DFT results

We ran rev-vdW-DF2 on CeN (Fm-3m) and found that its spin moment of Ce is 0.28 μB. When A15 IrTi$_3$ is calculated with optB88-vdW, the spin moment of Ti is 0.00 μB. We ran SCAN on L12 Mn3Ir (Pm-3m) and found that its spin moment of Mn is 3.64 μB. As measured, Mn3Ir (Pm-3m) has an ordered moment of 2.6 μB (L12 (AuCu3 type), for Mn). When SbSeI (Pnma) (r2SCAN+rVV10 optimized structure) is calculated with PBEsol-1/2, the calculated band gap is 2.29 eV. Experimentally, it has an optical gap of 1.7 eV (from a Tauc plot for direct transitions, at an unstated temperature, by diffuse reflectance, on a powder). We ran r²SCAN+D3 on V5Ge3 (I4/mcm) and found that its spin moment of V is 0.89 μB. We ran GGA-PBEsol on eskolaite (Cr$_2$O$_3$) and found that its spin moment of Cr is 2.11 μB. Experiment gives it an ordered moment of 2.76 μB (corundum, for Cr). When Pd$_2$EuSi$_2$ (I4/mmm) is calculated with PBE0, the spin moment of Eu is 6.89 μB. When scheelite-type BaWO4 (I41/a) is calculated with rVV10, the calculated least direct gap is 4.58 eV. When Eu2W3O12 (C2/c) is calculated with r²SCAN0, the calculated least direct gap is 4.81 eV. We ran PBE0 on Tl$_2$SeO$_4$ (Pnma) (remark: it relaxed far from the starting structure) and found that its calculated band gap is 5.43 eV. We ran B3LYP on Heusler SnTiCo$_2$ and found that its net moment is 0.50 μB per atom. Experimentally, it has a saturation moment per atom of 0.48 μB. We ran HSE06+D3 on orthorhombic VInO$_4$ and found that its calculated band gap is 4.85 eV. We ran vdW-DF3-opt2 on VYbO$_4$ (I4$_1$/amd) and found that its volume is 13.0 Å³ per atom. As measured, it has a volume of 12.87 Å³/atom (diffraction). When Cs3Nb2AsSe11 (Cc) is calculated with optB86b-vdW, the energy of formation is -0.78 eV per atom. We ran revTPSS on alpha-MnS (Fm$\bar{3}$m) and found that its spin moment of Mn is 4.14 μB. In the lab, it shows an ordered moment of 5 μB (α, for Mn, low temperature, neutron diffraction). When pyrite FeS2 (Pa-3) is calculated with OFR2, the longitudinal speed of sound is 8.35 km/s, the transverse speed of sound is 5.29 km/s and the Debye temperature is 733 K. In experiments on it, the longitudinal speed of sound is 8.1 km/s (pyrite, isotropic polycrystalline average), the transverse speed of sound is 5.45 km/s (pyrite) and the Debye temperature is 645 K (pyrite, calorimetric).